Calculated properties

TiVCu2Ge4 (P4mm) by HSE12 => density of states within about 0.2 eV of the Fermi level 0.146 states/eV per atom
Y3Sc3CuSi2 (P-62m) by DFT-r2SCAN (remark: doubtful) => resistivity from phonons at 300 K (in the basal plane) 270.4 μΩ cm, resistivity from phonons at 300 K (along c) 327.8 μΩ cm, electron-phonon coupling constant λ 0.856, electrons' mean free path at 300 K 0.916 nm
carborundum (SiC) (P3m1), +3% (11-20) biaxial strain, out-of-plane dimension fixed by G0W0+BSE => refractive index at 589 nm with excitons 2.699 [experiment: unstrained SiC (hexagonal, P63mc): refractive index = 2.63 (300 K)]
SnPbGe2 (Pmc21), +0.8% biaxial strain in the (001) plane by r2SCAN+rVV10 => volume 30 Å³ per atom
B1 barium monotelluride, -1.5% biaxial strain parallel to (110) by rev-vdW-DF2 => energy relative to the unstrained cell 3.647 meV/atom, mean in-plane stress, positive in tension -0.917 GPa
In₂S₂Te (I4₁md) by DFT-r2SCAN => energy of formation -0.6 eV per atom
AgSn4 (Ccce) by BEEF-vdW => volume 27 Å³ per atom
Cs2Sn2Cl5I (Amm2) by WC (remark: doubtful: it includes the strain energy of another functional's geometry) => energy of formation -1.4 eV per atom
Zr₂Ge (I4/mcm) by DFT (LDA) => energy of formation -0.8 eV per atom
LaCuRhGe₂ (I-4m2) by DFT-r2SCAN => density 8.073 g/cm³, mean distance to the nearest neighbour 2.632 Å, lattice constant a 4.259 Å, lattice constant c 10.22 Å, mean distance from the Rh site to its 4 nearest neighbours 2.470 Å
MgScPt (Cmcm) by PET-OMat-S (machine-learned potential) => energy of formation -0.9 eV per atom
Pb3O4 (Pbam) by DFT-HSE06 => calculated smallest direct gap 2.572 eV
Si₅Ge (P3m1) by DFT-r2SCAN => calculated band gap 0.7 eV
SbNS₂F₆ (C2/m), under 3 GPa pressure by r2SCAN+D3(BJ) (remark: without LO-TO splitting) => top optical phonon 1569 cm⁻¹
10H-zinc(II) sulfide, -1.6% biaxial strain parallel to (0001) by SevenNet-l3i5 (machine-learned potential) => energy relative to the unstrained cell 4.626 meV/atom, mean in-plane stress, positive in tension -2.336 GPa
wurtzite indium(III) nitride (P6₃mc), uniaxial strain ε = -2.4% along [11-20] by vdW-DF2 => volume 17 Å³ per atom [experiment: unstrained InN (P63mc): volume = 15.39 Å³/atom (diffraction)]